When pyrochlore cadmium pyrotantalate is calculated with CHGNet 0.3.0 (machine-learned potential), the volume is 13.2 Å³ per atom. Experimentally, it has a volume of 12.71 Å³/atom (diffraction).
When monoclinic Hf2N5Ti3 (space group C2/m, no. 12) (-0.8% biaxial strain in the (001) plane) is calculated with PBEsol, the lattice constant a is 10.07 Å, the lattice constant b is 3.048 Å, the lattice constant c is 7.539 Å, the density is 9.392 g/cm³, the mean distance to the nearest neighbour is 2.122 Å and the shortest distance from Ti to its first shell of neighbours is 2.098 Å.